DFT results

hybrid DFT (HSE06) predicts that substitutional zinc on the aluminum site (6-fold site) in Cu2Al3 (#164) (substitution level 1/18) has a substitution energy of -0.2 eV.
MS0 predicts that the (100) surface of LiAuS2 (C2/m) (16.8 Å film) has a computed E_g of 0.8 eV.
hybrid DFT (HSE06) gives Na substituting for Ga in wurtzite GaN (P63mc) (1 in 18) a computed width of the largest electronic gap close to E_F of 1.930 eV, a computed gap between the highest occupied and lowest unoccupied levels of 0.165 eV, a total magnetic moment per cell of 2 Bohr magnetons and a largest local spin magnetic moment μ_spin of 0.345 Bohr magnetons. Experimentally, undoped GaN (wurtzite, P63mc) has a band gap of 3.5 eV.
SCAN+rVV10 gives Sr2SnS3 (#15) a median optical excitation energy of 4.637 eV.
DFT (r2SCAN) gives the (11-20) surface of YCu3P2 (#164) (thickness t = 7.9 Å) a surface energy σ of 1.0 J/m^2.
DFT (r2SCAN) predicts that a neutral vacancy on the hafnium sublattice in HfZrGe2As2 (#99) (pure-element reservoirs, 24-atom supercell) has a defect formation enthalpy ΔH_f of 5.3 eV.
DFT (r2SCAN) predicts that Ba7GaBi2O2 (I4/mmm) has a ΔH_f of -1.5 eV atom⁻¹.
DFT (r2SCAN) predicts that the (11-20) surface of Cs2KI3 (#164) (thickness t = 10.5 Å) has a valence band maximum below the vacuum level of 5.5 eV.
DFT (PBEsol) gives the (1 0 0) surface of GdScSb (#129) (thickness t = 8.6 Å) a mean nearest-neighbour distance of 3.019 Å, a film thickness t from the outermost nuclear positions of 6.573 Å and a shortest nearest-neighbor distance of 2.949 Å.
DFT (PBEsol) gives Lu6Al2N (#225) an atomic volume of 22 Å3/atom.
hybrid DFT (HSE06) predicts that the (1 0 0) surface of Pt2Ni5 (#12) (thickness t = 4.0 Å) has a computed E_g of 0.0 eV.
hybrid DFT (HSE06) predicts that In3Al2N3P2 (#8) has a computed E_g of 0.5 eV.